- SrZrP2O8 (space group C2/m), on the lattice of SrZrAs2O8: DFT-HSE06 computed minimum direct energy gap 5.666 eV
- Lu2O3 (lutetium sesquioxide) (space group Pbcn): SevenNet-0 (machine-learned potential) atomic volume 13.2 A^3/atom; vs experiment: Lu2O3 (I213): volume = 13.94 Å³/atom (diffraction)